Cu2SiS3 (Imm2) by DFT (r2SCAN) (remark: doubtful) -> m$_h$* (harmonic average over directions) 1.204 m_e
monoclinic AgAlSeTe (No. 9) by DFT (LDA) (remark: doubtful: it includes the strain energy of another functional's geometry) -> ΔE$_f$ -0.39 eV per atom
monoclinic CuAg$_2$C$_3$N$_3$SeS$_2$ (No. 8) by DFT (PBEsol) -> bulk elastic modulus 38 GPa
tetragonal AgCd$_2$GaTe$_4$ (No. 121), (001) biaxial strain, ε = +0.5% by DD-r²SCANH -> calculated band gap E$_g$ 1.51 eV
monoclinic Sn$_7$C (No. 6) by SCAN -> density of states within about 0.2 eV of the Fermi energy 0.209 states/eV per atom
trigonal RbGeSbBr$_6$ (No. 149), uniaxial [0001] strain of -1% by optB88-vdW (remark: doubtful: it relaxed to a cell whose proportions differ from the given one's by over 8%) -> volume per atom 37.2 Å³/atom
trigonal HfTi$_2$GeC$_4$ (No. 156) by DFT (PBEsol) -> ΔE$_f$ -0.03 eV per atom
Sr2AuO2Br (R-3m) by MACE-MPA-0 (machine-learned potential) -> ΔE$_f$ -2.12 eV per atom
NbMoPt6Zn4 (I4/mmm) by DFT (PBEsol) -> longitudinal wave velocity of the polycrystalline aggregate 4.710 km/s, transverse elastic wave velocity in the polycrystal 2.455 km/s, Debye temperature (elastic) 335.7 K
trigonal B$_2$NP (No. 156), at p = 4 GPa by DFT (PBEsol) (remark: without LO-TO splitting) -> highest Γ-point phonon frequency 978 cm⁻¹
monoclinic Sc$_3$Co$_6$AlIn$_2$ (No. 12) by hybrid DFT (HSE06) -> calculated band gap E$_g$ 0.00 eV
HgSnSe (Cmme), -2% biaxial strain in the (001) plane by hybrid DFT (HSE06) -> calculated band gap E$_g$ 0.00 eV
rhombohedral In$_2$SSe$_2$ (No. 166) by DFT (LDA) -> volume per atom 23.1 Å³/atom
HgI2-type zinc(II) chloride by HSE06+D3(BJ) -> volume per atom 23.8 Å³/atom; vs experimental value: ZnCl2 (P21/c): volume 25.33 Å³/atom (diffraction)
orthorhombic Al$_3$P$_2$As (No. 44) by DFT (r2SCAN) (remark: doubtful) -> effective mass of electrons 0.32 m_e
trigonal Cs$_3$Br$_2$I (No. 164) by SevenNet-0 (machine-learned potential) -> ΔE$_f$ -1.83 eV per atom
orthorhombic Al$_4$NP$_3$ (No. 38) by PET-OMat-S+D3(BJ) (machine-learned potential) -> minimum optical phonon frequency ω$_{min}$ at the Γ point (imaginary modes negative) 79.94 cm⁻¹
cubic Ti$_6$PtAu (No. 200) by DFT (PBEsol) -> electron-phonon mass enhancement parameter λ 0.404, electronic mean free path at room temperature 3.168 nm
orthorhombic CaAg$_2$GeS$_4$ (No. 23) by DFT (PBEsol) -> ΔE$_f$ -0.71 eV per atom
orthorhombic Sn$_2$Si$_2$CGe$_3$ (No. 38), at p = 4 GPa by DFT (PBEsol) (remark: without LO-TO splitting) -> highest Γ-point phonon frequency 531 cm⁻¹
Co2ZnGe2 (P-3m1), on the lattice of Co2SiGe2 by DFT (PBEsol) (remark: without LO-TO splitting) -> highest Γ-point phonon frequency 289 cm⁻¹
triclinic HgGaBr$_4$ (No. 2), at p = 4.5 GPa by GW (G0W0@r²SCAN) -> calculated smallest valence-to-conduction band gap at the same k-point 4.065 eV
tetragonal Zr$_2$Rh$_2$AsP (No. 115) by DFT (r2SCAN) -> cell parameter a 4.253 Å, unit-cell parameter c 6.019 Å, ρ 7.536 g/cc, mean NN distance 2.599 Å
monoclinic K$_2$NiF$_2$Br$_2$ (No. 12) by MACE-MPA-0 (machine-learned potential) (remark: without LO-TO splitting) -> highest Γ-point phonon frequency 400 cm⁻¹